Calculations on vanadium(IV) oxide in I4₁/amd with revTPSS yield a net magnetic moment μ of 0.33 μB per atom.

Calculations on SrCo2P3 in P21/c with PBE yield a net magnetic moment μ of 0.06 μB per atom.

With TPSS, we obtain for HfMo2IrO8 in C2/m a net magnetic moment μ of 0.25 μB per atom.

Calculations on Na₂CrI₆O₁₈ in P1̄ with PBE+U yield a net magnetic moment μ of 0.07 μB per atom.

With PBE, we obtain for HfMoV₂O₈ in P2 a net magnetic moment μ of 0.33 μB per atom.

With SCAN, we obtain for MnCoS in F-43m (at 6 GPa) a net magnetic moment μ of 1.33 μB per atom.

With PBE, we obtain for MoIrCoNi in Pmmm (on the lattice of NbIrCoNi) a net magnetic moment μ of 0.12 μB per atom.

With PBE, we obtain for KNaCo₄Se₄ in C2/m (-0.75% biaxial strain in the (001) plane) a net magnetic moment μ of 0.41 μB per atom.

With PBE, we obtain for MgNiFe₄O₈ in R3m (+3.38% shear strain between [11-20] and [0001]) (remark: doubtful) a net magnetic moment μ of 0.84 μB per atom. Experimentally, MgNiFe4O8 (alloy, Fd-3m) has a saturation moment per atom of 0.2132 μB (nanostructure, 5 K, SQUID saturation magnetization).

Calculations on FeNiB₂ in Amm2 (+2.4% uniaxial strain along [010], other dimensions held) with LDA yield a net magnetic moment μ of 0.13 μB per atom.

With r²SCAN, we obtain for Rb₂OsBr₆ in Fm3̄m a net magnetic moment μ of 0.22 μB per atom.

With PBEsol, we obtain for NiNbO₄ in P2/c (on the lattice of FeNbO4) a net magnetic moment μ of 0.17 μB per atom.

With r²SCAN, we obtain for L12 Pt3Ni in Pm-3m (+1% biaxial strain in the (001) plane) a net magnetic moment μ of 0.00 μB per atom.

With PBE, we obtain for MoFe₂Al in I4/mmm (-1.5% biaxial strain in the (001) plane) a net magnetic moment μ of 0.00 μB per atom.

With PBE, we obtain for MnCo₂Pt in Pmm2 a net magnetic moment μ of 1.67 μB per atom.

Calculations on MnHgVO4 in Cmcm with PBE+U yield a net magnetic moment μ of 0.00 μB per atom.

With PBE, we obtain for spinel iron thiochromite in Fd3̄m (at 2.5 GPa) a net magnetic moment μ of 0.29 μB per atom. Measurements on FeCr2S4 (spinel, Fd-3m) at ambient pressure find a saturation moment per atom of 0.214 μB.

With LDA, we obtain for Ce2GaScO6 in P4/mmm (at 10 GPa) a net magnetic moment μ of 0.20 μB per atom.

Calculations on Mg₂Ni₂Nb₂O₉ in P3̄c1 with PBE+U yield a net magnetic moment μ of 0.00 μB per atom.

With r²SCAN, we obtain for Co5Ag6Cu in P3m1 (-3.6% biaxial strain in the (10-10) plane, other dimensions held) a net magnetic moment μ of 0.76 μB per atom.

With PBE, we obtain for V4Al13Ge4 in F-43m a net magnetic moment μ of 0.00 μB per atom.

With r²SCAN, we obtain for BaLaCo₂O₆ in P4/mmm (spins ferromagnetic) (remark: doubtful) a net magnetic moment μ of 0.46 μB per atom. Experiment gives Ba0.5La0.5CoO3 (P4/mmm) a saturation moment per atom of 0.4 μB (5 K, SQUID magnetometry).

Calculations on ScBi₂FeO₆ in R3 (+1.5% uniaxial strain along [0001]) with PBEsol (remark: not the ground state) yield a net magnetic moment μ of 0.50 μB per atom.

With PBEsol, we obtain for ilmenite-type manganese metastannate (at 12 GPa) a net magnetic moment μ of 0.00 μB per atom.

Calculations on PdPt2Ni in Pmmm (-2.4% uniaxial strain along [010]) with PBE yield a net magnetic moment μ of 0.42 μB per atom.

Calculations on MgMnO₂ in R3̄m with PBEsol (remark: not the ground state) yield a net magnetic moment μ of 1.25 μB per atom.

With PBE, we obtain for LuCo4Sn2 in P42/mnm a net magnetic moment μ of 0.76 μB per atom.

Calculations on FeNi in R3̄m with PBEsol yield a net magnetic moment μ of 1.59 μB per atom. When Fe0.5Ni0.5 (alloy, Fm-3m) is measured, the saturation moment per atom is 1.69 μB (experimental value quoted from Swartzendruber et al.).

Calculations on W2MoReSe8 in P3m1 (-2.25% biaxial strain in the (10-10) plane) with LDA yield a net magnetic moment μ of 0.00 μB per atom.

Calculations on CdMnTe₂ in I4̄2d with HSE06 (remark: not the ground state) yield a net magnetic moment μ of 1.25 μB per atom.

With r²SCAN, we obtain for a sheet of MoZrTaS6 a net magnetic moment μ of 0.31 μB per atom.

With PBE, we obtain for RhCo in P3m1 (+2.4% biaxial strain in the (0001) plane, other dimensions held) a net magnetic moment μ of 0.93 μB per atom.